Calculated properties

Formula & Space group & System & Functional & Remark & Result & measured \\
\hline
HfPbSi2O8 & #119 & - & MACE-MPA-0 (machine-learned potential) & - & volume 11.6 Å³/atom & - \\
AgNa7O4 & R-3m & - & PBE & - & calculated band gap 0.99 eV & - \\
NbWAl10 & R-3 & - & TPSS & doubtful: it includes the strain energy of another functional's geometry & energy of formation -0.21 eV/atom & - \\
Al3B5C & #38 & - & SCAN & - & density of states within about 0.2 eV of the Fermi level 0.155 states/eV per atom & - \\
Co2GeSi & P21 & - & LDA & doubtful: it includes the strain energy of another functional's geometry & energy of formation -0.41 eV/atom & - \\
rock-salt MgO & - & (111) plane strained biaxially by +1.5% & LDA & - & energy relative to the unstrained cell 5.052 meV/atom; mean in-plane stress, positive in tension 5.737 GPa & - \\
TiHf2CN2 & P-3m1 & - & r2SCAN+rVV10 & doubtful: it includes the strain energy of another functional's geometry & energy of formation -1.77 eV/atom & - \\
B1 GaN & - & [111] axis strained uniaxially by -0.8% & r2SCAN & - & mean electron mass 0.24 m_e & unstrained GaN (P63mc): electron mass = 0.22 m_e (300 K, experimental literature value) \\
MnBi2S4 & - & freestanding sheet & PBE & - & electron affinity 4.76 eV & - \\
cubic spinel CdCr2O4 & - & AFM, alternating (001) planes & SCAN & - & net moment 0.00 μB/atom & - \\
AlBN2 & #187 & - & PBE+D3(BJ) & without LO-TO splitting & top optical phonon 1232 cm-1 & - \\
Pd2AgBi & Fm-3m & - & PET-OMAD-S (machine-learned potential) & without LO-TO splitting & top optical phonon 143 cm-1 & - \\
Ag4AsCl & R-3m & - & MS2 & - & density of states within about 0.2 eV of the Fermi level 0.188 states/eV per atom & - \\
Ta & Fm-3m & - & LDA & - & density of states within about 0.2 eV of the Fermi level 1.164 states/eV per atom; mean Fermi velocity 6.057 10⁵ m/s & - \\
CuI & - & freestanding sheet, εyy = +3%, other strain components zero, y in-plane and ⊥ shortest lattice vector & PET-OMat-S (machine-learned potential) & - & energy relative to the unstrained cell 3.465 meV/atom; uniaxial stress, positive in tension 0.851 N/m & - \\
CoW2Ge3Si3 & #107 & - & PET-OMat-S (machine-learned potential) & - & energy of formation -0.03 eV/atom & - \\